Computed values

| Compound | Space group | System | experimental value | Functional | Result |
|---|---|---|---|---|---|
| M-YTaO4 | C2/c | - | b = 10.931 Å (powder X-ray diffraction, on the paper's own axes) | HSE06 hybrid DFT | a 6.966 angstrom; cell parameter along the b axis 10.96 angstrom; lattice parameter c 5.048 angstrom; ∠(a, c) of the conventional cell 130.5 deg |
| Ti₅TaAl₂C₄ | P3̄m1 | - | - | r2SCAN meta-GGA | a 3.086 angstrom; lattice parameter c 18.64 angstrom |
| Pt₂NiCuAl₆ | P3m1 | - | - | r2SCAN meta-GGA | a 4.157 angstrom; lattice parameter c 10.08 angstrom |
| Ag2Zn2Sn | P4/mbm | - | - | r2SCAN meta-GGA | a 7.810 angstrom; lattice parameter c 2.977 angstrom |
| Ti₂IrO₅ | C2/m | - | - | r2SCAN meta-GGA | a 9.805 angstrom; cell parameter along the b axis 3.954 angstrom; lattice parameter c 9.756 angstrom |
| Ru₃Co₄Ge₂Si₂ | P3m1 | platinum incorporated on the ruthenium sublattice (7-fold site), site fraction 1/9 | - | r2SCAN meta-GGA | a 3.954 angstrom; lattice parameter c 10.61 angstrom; mean distance between the dopant and its 7 nearest neighbours 2.503 angstrom; volumetric strain based on volume per atom 0.663 % |
| Ca10PbSb5 | Amm2 | middle pair | - | r2SCAN meta-GGA | a 13.95 angstrom; cell parameter along the b axis 15.81 angstrom; lattice parameter c 9.118 angstrom; shortest Pb···Pb pair distance d_min 4.988 angstrom |
| RbGd₂CuS₄ | Cmcm | - | a = 4.003, b = 13.71, c = 13.815 Å (153 K, diffraction, on the paper's own axes) | DFT (PBEsol) | a 3.954 angstrom; cell parameter along the b axis 13.69 angstrom; lattice parameter c 13.61 angstrom |
| Mo₂RhPt | Pmm2 | - | - | r2SCAN meta-GGA | a 2.733 angstrom; cell parameter along the b axis 4.434 angstrom; lattice parameter c 4.881 angstrom |
| HfSiC₂ | P4̄m2 | - | - | r2SCAN meta-GGA | a 3.299 angstrom; lattice parameter c 4.801 angstrom |
| GeBi4Se7 | P-3m1 | Te substituting for Se (site 1 of 4), 1 in 21 | - | r²SCAN+rVV10 | a 4.131 angstrom; lattice parameter c 22.90 angstrom; mean distance between the dopant and its 6 nearest neighbours 3.162 angstrom; volumetric strain based on volume per atom 1.003 % |
| CsCl-type CaHg | Pm-3m | Ag substituting for Hg, 1 in 16 | - | r2SCAN meta-GGA | a 3.755 angstrom; mean distance between the dopant and its 8 nearest neighbours 3.247 angstrom; volumetric strain based on volume per atom -0.373 % |